DFT results

Ge₂Pb₂STe₃ (space group R3m) | r2SCAN meta-GGA | lowest zone-center optical phonon frequency (negative if imaginary): 26.91 1/cm
AsIn₄PSb₂ (space group R3m), under 1.5 GPa pressure | MACE-MPA-0+D3(BJ) (machine-learned potential) | lowest zone-center optical phonon frequency (negative if imaginary): 24.64 1/cm
cubic AsB, ε_[110] = +0.8%, uniaxial | PET-OMat-S (machine-learned potential) | lowest zone-center optical phonon frequency (negative if imaginary): 678.1 1/cm
Cd₄SSe₄Zn (space group Imm2), +4.5% [100]/[010] shear strain | MACE-MPA-0 (machine-learned potential) | lowest zone-center optical phonon frequency (negative if imaginary): 32.48 1/cm
Al5NAs4 (space group Imm2) | PET-OMat-S (machine-learned potential) | lowest zone-center optical phonon frequency (negative if imaginary): 76.64 1/cm
S₅TeZn₆ (space group Cm), uniaxial ε_[010] = +2%, ε_⊥ = 0 | PET-OMat-S (machine-learned potential) | lowest zone-center optical phonon frequency (negative if imaginary): 45.42 1/cm
Ni₄Sb₄Ti₂Zr (space group I4̄2m) | HSE06 hybrid DFT | lowest zone-center optical phonon frequency (negative if imaginary): 102.8 1/cm
Al₄As₄GaN (space group I4̄) | PET-OMAD-S (machine-learned potential) | lowest zone-center optical phonon frequency (negative if imaginary): 105.3 1/cm
GeTiZr (space group Ima2) | MACE-MPA-0 (machine-learned potential) | lowest zone-center optical phonon frequency (negative if imaginary): 81.45 1/cm
SSb₃Sc₄ (space group Cmmm) | HSE06 hybrid DFT | lowest zone-center optical phonon frequency (negative if imaginary): 75.28 1/cm
AlGe₂Sb (space group I4̄2d) | DFT-LDA | lowest zone-center optical phonon frequency (negative if imaginary): 61.15 1/cm
TaW3 (space group P2/m) | EAM (force field) | lowest zone-center optical phonon frequency (negative if imaginary): 105.4 1/cm
AlBaO₈Sb₂ (space group P3̄m1) | DFT-LDA | lowest zone-center optical phonon frequency (negative if imaginary): -116.2 1/cm
β-O₅V₂ (space group P2₁/m) | PET-MAD-S 1.6+D3(BJ) (machine-learned potential) | lowest zone-center optical phonon frequency (negative if imaginary): 97.21 1/cm
GeSbScTe₄ (space group R3m) | r2SCAN+rVV10 | lowest zone-center optical phonon frequency (negative if imaginary): 33.31 1/cm
Ga₂In₂PSb₃ (space group Cm), under 3 GPa pressure | DFT (PBEsol) | lowest zone-center optical phonon frequency (negative if imaginary): 31.05 1/cm
GeO₄Zr (space group I4̄m2) | SevenNet-l3i5 (machine-learned potential) | lowest zone-center optical phonon frequency (negative if imaginary): 122.1 1/cm
Cu₄InLa (space group Cmmm) | DFT (PBEsol) | lowest zone-center optical phonon frequency (negative if imaginary): 69.68 1/cm | electron-phonon coupling parameter: 0.384 | mean free path of electrons at 300 K: 5.973 nm
AcLi₂NaP₂ (space group P3̄m1), -1.5% (0001) biaxial strain | DFT (PBEsol) | lowest zone-center optical phonon frequency (negative if imaginary): 104.6 1/cm
Li₂RbSb (space group Fm3̄m) | SevenNet-l3i5 (machine-learned potential) | lowest zone-center optical phonon frequency (negative if imaginary): 79.97 1/cm
As₃GaIn₆Sb₄ (space group Cm), under 2 GPa pressure | r2SCAN meta-GGA | lowest zone-center optical phonon frequency (negative if imaginary): 33.07 1/cm
Sc4N3 (space group Pm-3m) | HSE06 hybrid DFT | lowest zone-center optical phonon frequency (negative if imaginary): 245.9 1/cm
NScZr (space group P6̄m2), +1.5% (112̄0) biaxial strain, out-of-plane dimension fixed | DFT (PBEsol) | lowest zone-center optical phonon frequency (negative if imaginary): 41.57 1/cm
MoNNb (space group P4/nmm), +2% (001) biaxial strain, out-of-plane dimension fixed | DFT (PBEsol) | lowest zone-center optical phonon frequency (negative if imaginary): 135.2 1/cm
Ni4Zn3Al (space group I4/mmm), on the lattice of Pt4Zn3Al | HSE06 hybrid DFT | lowest zone-center optical phonon frequency (negative if imaginary): 90.45 1/cm
AlAs₄BGaIn (space group Pm) | PET-OMAD-S (machine-learned potential) | lowest zone-center optical phonon frequency (negative if imaginary): 38.64 1/cm
PbSnO3 (space group Pnma) | r2SCAN meta-GGA | lowest zone-center optical phonon frequency (negative if imaginary): -43.06 1/cm
As₂B₅N₂P (space group R3m) | PET-OMAD-S (machine-learned potential) | lowest zone-center optical phonon frequency (negative if imaginary): 101.5 1/cm
Co2AlSi2 (space group P-3m1), +1.5% biaxial strain in the (10-10) plane | optPBE-vdW | lowest zone-center optical phonon frequency (negative if imaginary): 181.2 1/cm
Cu₂S₃TeV (space group Cm) | rVV10 | lowest zone-center optical phonon frequency (negative if imaginary): 72.14 1/cm
ceria (CeO₂), +1.5% [001]/[110] shear strain | r2SCAN meta-GGA | lowest zone-center optical phonon frequency (negative if imaginary): 264.1 1/cm | mean electronic dielectric constant ε_∞: 6.931 | long-wavelength refractive index n_∞ averaged over polarisation directions: 2.633; vs experimental value: unstrained CeO2 (Fm-3m): electronic permittivity = 5.31 (single crystal, transmissivity and reflectivity); unstrained CeO2 (cubic, Fm-3m): refractive index = 2.2 (at 5000 nm)
Ir₃Nb (space group Pm3̄m), uniaxial ε_[111] = +3%, ε_⊥ = 0 | PET-OMAD-S (machine-learned potential) | lowest zone-center optical phonon frequency (negative if imaginary): 114.0 1/cm